Calculated properties

orthorhombic SnO (tin monoxide) (space group #31) by HSE06+D3(BJ) → electron band mass 0.30 mₑ
perovskite strontium ferrate(IV), (001)-plane biaxial strain: +2% by HSE → magnetic moment 0.8 μB/atom; vs measured: unstrained SrFeO3 (Pm-3m): saturation moment per atom = 0.7 μB (in a saturating field, 4 K, pulsed-field magnetization along [111])
Zr2CrMnCo2 (space group Cmcm), -3% biaxial strain in the (100) plane by r²SCAN (remark: doubtful: it relaxed to a cell whose proportions differ from the given one's by over 8%) → magnetic moment 1.0 μB/atom
trigonal CoRh<sub>5</sub> (space group #164) by rVV10 → E<sub>f</sub> 0.0 eV atom⁻¹